{"compound": "SrCaHfTiO6", "space_group": "F-43m", "method": "PBE", "enthalpy of formation [eV per atom]": -3.22}
{"compound": "beta-Pb3P2O8", "expt.": "Pb3P2O8 (C2/c): formation enthalpy -620.3 kcal/mol, or -2.069 eV/atom (single crystal, 298 K)", "method": "PBEsol", "enthalpy of formation [eV per atom]": -1.96}
{"compound": "Lu2Pb2O7", "space_group": "C2/m", "method": "PBE", "enthalpy of formation [eV per atom]": -1.90}
{"compound": "Hf5P5O2", "space_group": "C2/m", "method": "AM05", "enthalpy of formation [eV per atom]": -1.59}
{"compound": "GeSi4", "space_group": "R-3m", "method": "MACE-MPA-0 (machine-learned potential)", "enthalpy of formation [eV per atom]": 0.01}
{"compound": "Sn2SSe", "space_group": "Fd-3m", "method": "MS2", "remark": "doubtful: it includes the strain energy of another functional's geometry", "enthalpy of formation [eV per atom]": -0.39}
{"compound": "Ba2TlReO6", "space_group": "Fm-3m", "method": "LDA", "remark": "doubtful: it includes the strain energy of another functional's geometry", "enthalpy of formation [eV per atom]": -2.20}
{"compound": "Hf2CoPt3Si4", "space_group": "C222", "method": "PW91", "remark": "doubtful: it includes the strain energy of another functional's geometry", "enthalpy of formation [eV per atom]": -0.70}
{"compound": "FePtNi6", "space_group": "Cmcm", "method": "rVV10", "remark": "doubtful: it includes the strain energy of another functional's geometry", "enthalpy of formation [eV per atom]": -0.02}
{"compound": "Hf2V2Pd4Si7", "space_group": "I4/mmm", "method": "PBE", "enthalpy of formation [eV per atom]": -0.50}
{"compound": "Nb5CN4", "space_group": "R-3m", "method": "r2SCAN", "enthalpy of formation [eV per atom]": -1.08}
{"compound": "AlBiSc2O6", "space_group": "R32", "method": "AM05", "remark": "doubtful: it includes the strain energy of another functional's geometry", "enthalpy of formation [eV per atom]": -2.55}
{"compound": "In3AgSn", "space_group": "Cm", "method": "LDA", "remark": "doubtful: it includes the strain energy of another functional's geometry", "enthalpy of formation [eV per atom]": 0.03}
{"compound": "TiOHCl", "space_group": "Pmm2", "method": "PBE", "enthalpy of formation [eV per atom]": -1.27}
{"compound": "Lu3Fe11C4", "space_group": "P6/mmm", "method": "PBE", "enthalpy of formation [eV per atom]": -0.15}
{"compound": "L21 Cu2NiSn", "expt.": "Cu2NiSn (alloy, Fm-3m): formation enthalpy -56.39 kJ/mol (298 K, tin solution drop calorimetry)", "method": "optB86b-vdW", "remark": "doubtful: it includes the strain energy of another functional's geometry", "enthalpy of formation [eV per atom]": 0.02}
{"compound": "HgCd2SSe2", "space_group": "Imm2", "method": "PET-OMat-S (machine-learned potential)", "enthalpy of formation [eV per atom]": -0.47}
{"compound": "SnSi2O6", "space_group": "C222", "method": "PW91", "remark": "doubtful: it includes the strain energy of another functional's geometry", "enthalpy of formation [eV per atom]": -2.36}
{"compound": "HfTi2SiO8", "space_group": "Pm", "method": "MACE-MPA-0 (machine-learned potential)", "enthalpy of formation [eV per atom]": -3.14}
{"compound": "Re3Ga", "space_group": "Cmcm", "method": "LDA", "enthalpy of formation [eV per atom]": 0.08}
{"compound": "Nb2CrSi6", "space_group": "C222", "method": "PBE", "enthalpy of formation [eV per atom]": -0.44}
{"compound": "Ta2Se8I", "space_group": "I422", "method": "PBE", "enthalpy of formation [eV per atom]": -0.55}
{"compound": "Hg3Zn", "space_group": "I4/mmm", "method": "PBEsol", "enthalpy of formation [eV per atom]": 0.09}
{"compound": "LuSnPBr", "space_group": "R3m", "method": "PBE", "remark": "doubtful: it includes the strain energy of another functional's geometry", "enthalpy of formation [eV per atom]": -0.89}
{"compound": "Ge2Au2Te5", "space_group": "P-3m1", "method": "PBE", "remark": "doubtful: it includes the strain energy of another functional's geometry", "enthalpy of formation [eV per atom]": -0.04}
{"compound": "Pb3C2Ge", "space_group": "P3m1", "method": "PBEsol", "enthalpy of formation [eV per atom]": 1.19}
{"compound": "Ba3MnP3", "space_group": "Cmce", "method": "PBE", "enthalpy of formation [eV per atom]": -0.90}
{"compound": "Ta3W3C4", "space_group": "P3m1", "method": "PBE", "enthalpy of formation [eV per atom]": -0.25}
{"compound": "MnPtAgPb", "space_group": "P-43m", "method": "PBEsol", "enthalpy of formation [eV per atom]": 0.13}
{"compound": "CaPbTi2O6", "space_group": "Pmm2", "method": "SevenNet-0 (machine-learned potential)", "enthalpy of formation [eV per atom]": -2.77}
{"compound": "SrZrO3", "space_group": "P4/mbm", "expt.": "SrZrO3 (Pnma): formation enthalpy -1767.3 kJ/mol, or -3.6634 eV/atom (298 K)", "method": "MACE-MPA-0 (machine-learned potential)", "enthalpy of formation [eV per atom]": -3.39}
{"compound": "ZnTiCS", "space_group": "R3m", "method": "PBE", "enthalpy of formation [eV per atom]": -0.15}